Simulation summary

formula  space group  system  method  remark  result  measured
lead hafnium titanium oxide Pb3HfTi2O9  No. 25  -  r²SCAN  -  volume per atom 13.4 A^3/atom  -
alpha-GeTe  R3m  -2.4% biaxial strain in the (0001) plane, other dimensions held  LDA  -  total energy per atom referenced to zero strain 13.18 meV per atom; mean in-plane normal stress in the tension-positive convention -3.563 GPa  -
B1 AgCl  -  +1% (001) biaxial strain  LDA  -  volume per atom 19.4 A^3/atom  unstrained AgCl (Fm-3m): volume 21.33 Å³/atom (diffraction)
RuCrCN  No. 187  cell parameters taken from RuMoCN  LAK  doubtful  density of electronic states g(E) within roughly 0.2 eV on either side of the Fermi level 0.665 states/eV per atom  -
K4As3  Cmcm  -  PBE  -  formation energy per atom -0.43 eV per atom  -
ruthenium niobium nitride RuNbN2  No. 123  -  SevenNet-l3i5 (machine-learned potential)  doubtful: the cell is unstable against strain in DFT  stiffness matrix element C11 242.6 GPa; stiffness matrix element C12 264.4 GPa; stiffness matrix element C13 190.2 GPa; stiffness matrix element C33 520.7 GPa; stiffness matrix element C44 -29.10 GPa  -
hafnium zirconium nitride HfZr5N6  No. 187  +1% (10-10) biaxial strain  PBEsol  -  volume per atom 11.9 A^3/atom  -
CuPt-ordered In0.5Ga0.5P  -  +1% (0001) biaxial strain  LDA  -  volume per atom 22.6 A^3/atom  -
MgGeO3  No. 8  +0.5% uniaxial strain parallel to [100]  r²SCAN  -  unit-cell parameter a 12.47 Å; b 2.967 Å; c 5.994 Å; D_calc 4.476 g/cm^3; mean NN distance 1.826 Å; shortest O nearest-neighbour distance 1.718 Å  unstrained MgGeO3 (ilmenite, R-3): density 4.97 g/cm³
ordered W0.25Mo0.75Te2  No. 44  at 3 GPa  optB88-vdW  -  direction-averaged hole mass mh (harmonic mean) 1.233 m₀  -
Ti2PdPtSi4  Pm  on the lattice of Ti2PdNiSi4  PBEsol  -  mean NN distance 2.422 Å; average nearest-neighbor distance at the 9-coordinate Pt site 2.546 Å  -
theta-TaN  P-6m2  +1.2% biaxial strain in the (0001) plane  PBEsol  -  total density of states (TDOS) at EF 0.035 states/eV per atom; total energy per atom referenced to zero strain 7.732 meV per atom; mean in-plane normal stress in the tension-positive convention 9.501 GPa  -